{"compound": "cooperite (platinum(II) sulfide)", "system": "+5.4% shear, axes [110] and [001]", "method": "r2SCAN", "lowest zone-center optical phonon frequency (negative if imaginary) [1/cm]": 107.4}
{"compound": "rock-salt zirconium carbide", "system": "+1.6% (110) biaxial strain", "method": "PBEsol", "average DOS within approximately ±0.2 eV of the Fermi level [states/eV per atom]": 0.155, "average band velocity magnitude at EF [10⁵ m/s]": 5.395, "total energy per atom referenced to zero strain [meV atom⁻¹]": 10.03, "average in-plane stress (tensile positive) [GPa]": 7.818}
{"compound": "HfZr3C4", "space_group": "P4/mmm, No. 123", "method": "PBEsol", "average DOS within approximately ±0.2 eV of the Fermi level [states/eV per atom]": 0.146}
{"compound": "ZnSiPBi", "space_group": "R3m, No. 160", "system": "P = 1.5 GPa", "method": "PBEsol+D3(BJ)", "remark": "doubtful: the k-mesh, or the interpolation on it, may be too coarse", "total DOS at the Fermi energy [states/eV per atom]": 0.625, "average band velocity magnitude at EF [10⁵ m/s]": 5.220}
{"compound": "corundum-type Mg4Ta2O9", "system": "-1.5% (11-20) biaxial strain", "method": "r2SCAN", "atomic volume [Å³ per atom]": 11, "expt.": "unstrained Mg4Ta2O9 (P-3c1): volume = 10.82 Å³/atom (diffraction)"}
{"compound": "TaNbS5", "space_group": "Cm, No. 8", "method": "PBE", "avg. 1NN shell distance (S site) [Å]": 2.347}
{"compound": "ScAl2N3", "space_group": "P6_3mc, No. 186", "system": "+3.38% shear, axes [1-100] and [11-20]", "method": "PBE", "total energy per atom referenced to zero strain [meV atom⁻¹]": 3.879, "shearing stress (τ) [GPa]": 3.082}
{"compound": "titanium(III) phosphate", "space_group": "Cmcm, No. 63", "method": "PBEsol", "a-axis lattice constant [Å]": 5.482, "b-axis length [Å]": 8.033, "c [Å]": 5.821, "ρ [g/cm^3]": 3.701, "mean nearest-neighbor separation [Å]": 1.620, "shortest center-to-vertex distance in the O coordination polyhedron [Å]": 1.534, "expt.": "a = 5.298, b = 7.911, c = 6.347 Å (diffraction, on the paper's own axes)"}